Q: What does GW (G0W0@r2SCAN) give for wurtzite ZnTe (space group P63mc)?
A: The calculated largest energy gap near the Fermi level is 2.459 eV and the calculated highest occupied to lowest unoccupied eigenvalue gap is 2.459 eV.
In the lab, ZnTe (P63mc) shows a band gap of 2.3 eV (nanostructure, micro-photoluminescence of single nanowires at room temperature).

Task: estimate the HISS+SOC result for the (11-20) ordered In0.6Ga0.4P0.4Sb0.6 surface (space group R3m) (6.5 Å thick layer).
Answer: ionization potential (IP) 5.4 eV

Task: estimate the r²SCAN result for Al substituting for Co in Sc2CoGa (space group P4/mmm) (1 in 8).
Answer: a-axis length 3.261 Å, unit-cell edge length c 6.584 Å, average distance from the dopant site to its 8 nearest neighbors 2.852 Å and relative variation of the volume per atom 1.412 %

Task: estimate the rVV10 result for a nanosheet of TaHfSe (space group P4/nmm) (1L nanosheet).
Answer: E_vac − EF 4.2 eV

Q: What does r²SCAN give for Al3IrMg2 (space group R-3m)?
A: The DOS within ~0.4 eV of EF is 0.349 states/eV per atom.

Q: What does r²SCAN give for a neutral Ba monovacancy (V(Ba)) in Pt2BaAs2 (space group I4/mmm) (supercell size: 25 atoms)?
A: The DOS within ~0.4 eV of EF is 0.373 states/eV per atom.

Task: estimate the HSE result for neutral antisite W on the Ge sublattice (W(Ge)) (next to 4 Mo, 5 Si and 1 W) in MoW2Ge2Si4 (space group I4mm) (36-atom supercell, elemental reference states) (remark: doubtful: it includes the strain energy of another functional's geometry).
Answer: defect formation enthalpy ΔHf 3.3 eV

Task: estimate the GGA-PBEsol result for BaSrPt2Te2 (space group Imm2).
Answer: transverse wave speed cT in a polycrystalline solid 1.741 km/s and θD from elastic constants 193.5 K

Q: What does r²SCAN give for the (11-20) CoRhLa6 surface (space group R-3) (10.1 Å thick layer)?
A: The E_vac − EF is 2.5 eV.

Task: estimate the GGA-PBEsol result for ordered Ta0.25Nb0.75Ru (space group P4/mmm).
Answer: C33 344.2 GPa, C44 69.75 GPa, VRH Poisson's ratio 0.356, polycrystalline longitudinal sound velocity 5.556 km/s, transverse wave speed cT in a polycrystalline solid 2.624 km/s and θD from elastic constants 352.2 K

Task: estimate the HSE result for W substituting for V in gamma-VH2 (space group Fm-3m) (1 in 16).
Answer: DOS within ~0.4 eV of EF 0.400 states/eV per atom

Q: What does HSE give for the (101) CoTi4Ge3 surface (space group I4/mcm) (8.8 Å thick layer)?
A: The calculated bandgap is 0.0 eV.

Task: estimate the BLYP result for the (101) Al2ZnSe4 surface (space group I-42m) (14.6 Å thick layer).
Answer: ionization potential (IP) 5.7 eV

Q: What does HISS give for the (010) SrHOBr surface (space group C2/m) (8.5 Å thick layer)?
A: The ionization potential (IP) is 7.4 eV.

Q: What does r²SCAN give for As substituting for S (next to 1 Ag and 3 In) in AgInS2 (space group Pmn21) (1 in 16)?
A: The DOS within ~0.4 eV of EF is 0.132 states/eV per atom.

Q: What does GGA-PBEsol give for a substitutional Ga impurity at the B site (Ga(B)) in Mo5B2P (space group Fmmm) (site fraction 1/8)?
A: The substitutional energy is 2.4 eV.

Task: estimate the GGA-PBEsol result for HoOH (space group F-43m).
Answer: VRH shear modulus G 77.33 GPa, E_Hill 181.0 GPa, C44 74.62 GPa and largest local magnetic moment (spin contribution) 3.839 Bohr magnetons

Q: What does SevenNet-l3i5 (machine-learned potential) give for a neutral Ge monovacancy (V(Ge)) in HfSnGe2O7 (space group C2) (33-atom supercell, elemental reference states)?
A: The defect formation enthalpy ΔHf is 3.3 eV.

Q: What does HSE give for the (100) surface of La2AgSn2 (space group P4/mbm) (7.6 Å film)?
A: The calculated bandgap is 0.0 eV.

Q: What does WC give for the (010) ScAsTe surface (space group Pnma) (9.7 Å thick layer) (remark: doubtful: it includes the strain energy of another functional's geometry)?
A: The specific surface energy is 1.1 J/m².

Task: estimate the GGA-PBEsol result for Cu substituting for Pd in Mg4Pd3 (space group R-3) (1 in 12).
Answer: substitutional energy 1.3 eV

Q: What does GGA-PBEsol give for the (11-20) surface of MgYPt2Si2 (space group P-3m1) (6.3 Å film) (remark: doubtful)?
A: The DOS within ~0.2 eV of EF is 0.601 states/eV per atom.

Task: estimate the r²SCAN result for a (100)-oriented film of Pd2ThGe2 (about 8 Å thick, with tin in place of the outermost germanium).
Answer: E_vac − EF 4.3 eV

Q: What does r²SCAN give for CsRbMgI4 (space group I4mm)?
A: The mean atomic volume is 45 Å³ per atom.

Task: estimate the GGA-PBEsol result for HfPdCu (space group P4/mmm).
Answer: mean atomic volume 16 Å³ per atom

Q: What does GGA-PBEsol give for the (010) surface of Ca3Zn4 (space group Immm) (8.8 Å film)?
A: The E_vac − EF is 3.2 eV.

Q: What does r²SCAN give for a substitutional Pd impurity at the Cu site (Pd(Cu)) in Cu2YMg (space group Fm-3m) (3.12% Pd substitution)?
A: The DOS within ~0.4 eV of EF is 0.605 states/eV per atom.

Task: estimate the r2SCAN+rVV10 result for Hf3Ti2NbCoSb2 (space group Amm2).
Answer: DOS within ~0.4 eV of EF 0.661 states/eV per atom and ΔE_mix vs. P-62m Hf3Ti3CoSb2 and P-62m Hf3Nb3CoSb2 -4.453 meV/atom

Q: What does HSE give for ordered RbO2I0.5Cl0.5 (space group C2/m) (remark: doubtful: two programs disagree under PBEsol)?
A: The enthalpy of formation is -0.7 eV/atom.

Q: What does HSE give for the (001) ordered Cd0.5Hg0.5Te surface (space group Pnma) (18.0 Å thick layer)?
A: The ionization potential (IP) is 5.3 eV.

Q: What does GGA-PBEsol give for a (110) film of MgHfZrAg (about 9 Å thick)?
A: The DOS within ~0.2 eV of EF is 0.914 states/eV per atom.

Task: estimate the TM result for a nanosheet of Mn2CdBr6 (space group C2/m) (2 monolayers).
Answer: largest local magnetic moment (spin contribution) 4.457 Bohr magnetons